We ran r²SCAN on Al2BaPt3 (P6/mmm) and found that its R at λ = 450 nm is 55 %, its R at λ = 550 nm is 66 %, its R at λ = 633 nm is 69 % and its R at λ = 650 nm is 70 %.
We ran r²SCAN on Co2Zn (C2/m) and found that its plasma energy ħω_p is 5.46 eV, its RMS Fermi velocity is 5.96 ×10⁵ m/s, its resistivity–mean free path product (ρλ) is 12.8 ×10⁻¹⁶ Ω m², its min. plasma freq. is 4.91 eV, its maximum Drude plasma frequency is 5.94 eV and its ρλ product along the best axis is 11.5 ×10⁻¹⁶ Ω m².
We ran r²SCAN on AgF6NaSi (P312) and found that its r2SCAN band gap without spin-orbit coupling is 3.56 eV.
We ran r²SCAN on As2Cs2O8Zr (P-3) and found that its electric field gradient V_zz at Cs is -2.72 ×10²¹ V/m², its (V_xx − V_yy)/V_zz at the Cs site is 0.00, its abs(C_Q) for Cs is 0.225 MHz, its frequency of the uppermost Cs NQR line is 0.048 MHz, its electric field gradient V_zz at Zr is 1.86 ×10²¹ V/m² and its (V_xx − V_yy)/V_zz at the Zr site is 0.00.
We ran r²SCAN on As4Fe3Ni (Pm) and found that its shear modulus of elasticity is 77.1 GPa, its E is 184 GPa, its Poisson's ratio (μ) is 0.19, its volumetric mass density is 7.77 g cm⁻³, its bulk modulus B is 99.1 GPa and its A^U is 0.31.
We ran r²SCAN on Cu2HgCl4 (P-42m) and found that its electron mass m* in the basal (ab) plane is 0.35 m_0 and its electron effective mass along c is 0.42 m_0.
We ran HSE on S3YZr (Pnma) and found that its calculated VBM–CBM gap is 0.17 eV.
When GeNi6Si (P4/mmm) is calculated with r²SCAN, the volume per atom is 10.7 A^3/atom.
We ran r²SCAN on IO6RbRh (P312) and found that its number of electrons in occupied 2p states per O atom is 4.9 and its occupied O 2p band center relative to the valence band maximum is -3.47 eV.
When Cl6HgPbTl2 (R3) is calculated with r²SCAN+rVV10, the number of electrons in occupied 6s states per Tl atom is 2.0, the occupied Tl 6s band center relative to the valence band maximum is -3.35 eV, the number of electrons in occupied 6p states per Tl atom is 0.7, the number of electrons in occupied 6s states per Pb atom is 1.9, the occupied Pb 6s band center relative to the valence band maximum is -6.17 eV and the number of electrons in occupied 6p states per Pb atom is 1.3.
We ran r²SCAN on Ca2Al7 (R-3m) and found that its ⟨V_Bader⟩(Ca) is 14.8 Å³ and its ⟨V_Bader⟩(Al) is 21.7 Å³.
We ran r²SCAN on AlPt3 (Pm-3m) and found that its 11 component of the elastic stiffness tensor in Voigt notation is 350 GPa, its 12 component of the elastic stiffness tensor in Voigt notation is 197 GPa and its 44 component of the elastic stiffness tensor in Voigt notation is 121 GPa.
When C2InSiTa4 (P-6m2) is calculated with r²SCAN, the shear modulus of elasticity is 102 GPa, the E is 262 GPa, the Poisson's ratio (μ) is 0.29, the volumetric mass density is 12.6 g cm⁻³, the bulk modulus B is 204 GPa and the A^U is 0.92.
We ran r²SCAN+rVV10 on CsI4In (P2_1/c) and found that its ⟨V_Bader⟩(Cs) is 42.8 Å³, its ⟨V_Bader⟩(In) is 21.6 Å³ and its ⟨V_Bader⟩(I) is 52.0 Å³.
We ran r²SCAN on CoTaTi2 (P4/mmm) and found that its R at λ = 450 nm is 53 %, its R at λ = 550 nm is 54 %, its R at λ = 633 nm is 57 % and its R at λ = 650 nm is 57 %.
When Ga6In2Zn (P2/m) is calculated with r²SCAN, the bandwidth of hyperbolic dispersion is 0.00 eV and the interband ε_2 averaged over 800–2500 nm is 90.
When GeSn5Y8 (I-4) is calculated with r²SCAN, the plasma energy ħω_p is 0.66 eV, the RMS Fermi velocity is 2.43 ×10⁵ m/s, the resistivity–mean free path product (ρλ) is 371 ×10⁻¹⁶ Ω m², the min. plasma freq. is 0.65 eV, the maximum Drude plasma frequency is 0.66 eV and the ρλ product along the best axis is 371 ×10⁻¹⁶ Ω m².
We ran r²SCAN+rVV10 shifted to the HSE06 gap on RbS3TlZr (P2_1/m) and found that its principal refractive index at 589 nm (5° from a) is 2.65, its principal refractive index at 589 nm (axis nearly normal to the ab plane) is 2.95 and its refractive index n_b at 589 nm is 2.96.
We ran r²SCAN on Eu2GeS4 (P2_1/m) and found that its m*_DOS (electrons) is 0.40 m_0, its effective density of states for electrons at T = 300 K is 6.3e+18 cm^-3, its E(next same-spin CB) − E(lowest CB) is 0.16 eV, its spin splitting between the conduction band edges is 0.34 eV, its m_dh* is 19 m_0 and its N_V (300 K) is 2.1e+21 cm^-3.
We ran r²SCAN on V4C (I41/amd) and found that its ⟨V_Bader⟩(V) is 12.0 Å³ and its ⟨V_Bader⟩(C) is 10.8 Å³.
When OSc (P6_3/mmc) is calculated with r²SCAN, the mean net atomic charge of Sc from Bader analysis is 1.53 e and the mean net atomic charge of O from Bader analysis is -1.53 e.
When LiPaS4Tl (P2_1/m) is calculated with r²SCAN, the density of states at the Fermi energy including spin-orbit interaction is 0.10 per eV per atom.
In experiments on O6Sr2TaY (P21/c), the band gap is 4.7 eV (powder, diffuse reflectance). When O6Sr2TaY (Fm-3m) is calculated with HSE, the calculated VBM–CBM gap is 5.05 eV.
We ran r²SCAN on Ir2SnY6 (Immm) and found that its bandgap calculated with spin–orbit coupling (SOC) is 0.00 eV.